Calculated properties

PtNi3Ge4 (Pm)
functional: PBEsol
E_form: -0.41 eV/atom

C11b Cr2Al (I4/mmm), Ir_Al center, 1 in 9
functional: r2SCAN
average DOS within approximately ±0.4 eV of the Fermi level: 0.783 states/eV per atom

Zr4H3F (I-42m)
functional: PBEsol
volume: 13.5 A^3/atom

Cd5ZnS3Se3 (P3m1), Vac_Cd^{×} center (site 2 of 5), 36-atom cell
functional: PBEsol
remark: doubtful
total magnetization of the cell: 0.426 μ_B
largest local magnetic moment (spin contribution): 0.069 μ_B

La3Cu (Pnma)
functional: HISS
average DOS within approximately ±0.4 eV of the Fermi level: 0.937 states/eV per atom
G_Hill: 12.97 GPa
E_Hill: 34.39 GPa
VRH Poisson's ratio: 0.326

Ir3Rh2 (I4/mmm), (110)-oriented surface, 7.6 Å film
functional: r2SCAN
specific surface energy: 3.06 J/m^2

TiOsRuSi (F-43m)
functional: PBEsol
volume: 13.2 A^3/atom

CoSi4 (I4/mmm), Zn_Co center, 1 in 5
functional: PBEsol
average DOS within approximately ±0.4 eV of the Fermi level: 0.357 states/eV per atom

Cu2WO4 (P-1), Ca_Cu center (site 1 of 5), 1 in 8
functional: HSE06
calculated width of the largest electronic gap close to E_F: 1.402 eV
calculated energy separation between the highest filled and lowest empty states: 1.151 eV
total magnetization of the cell: 1 μ_B
measured: undoped Cu2WO4 (P1): band gap = 1.97 eV (powder, diffuse reflectance)

In2S3 (Cm), neutral S vacancy (2-fold site), 35-atom cell
functional: r2SCAN
calculated width of the largest electronic gap close to E_F: 1.724 eV
calculated energy separation between the highest filled and lowest empty states: 1.724 eV
measured: undoped In2S3 (I41/amd): band gap = 2.12 eV (powder, optical characterisation)

orthorhombic perovskite ZnGeO3, Cu_Zn center, 1 in 8
functional: Hartree-Fock
calculated width of the largest electronic gap close to E_F: 13.47 eV
calculated energy separation between the highest filled and lowest empty states: 13.47 eV

HfSnPtSe6 (R3)
functional: HSE06+D3(BJ)
remark: doubtful: it includes the strain energy of another functional's geometry
E_form: -0.73 eV/atom

tetragonal BaTiO3
functional: HSE06
calculated width of the largest electronic gap close to E_F: 3.282 eV
calculated energy separation between the highest filled and lowest empty states: 3.282 eV
measured: band gap = 3.3 eV (perovskite, approximate)

SnZrBr6 (R-3)
functional: rMS-RPBEl
calculated min. direct gap: 2.060 eV

PbGeSn4S4TeSe (Cm)
functional: r2SCAN
average distance d_avg from Pb to the 6 nearest atoms: 3.046 Å
average distance d_avg from Ge to the 6 nearest atoms: 2.975 Å

NaHS (Pmc21)
functional: G0W0+BSE
median optical transition energy: 8.190 eV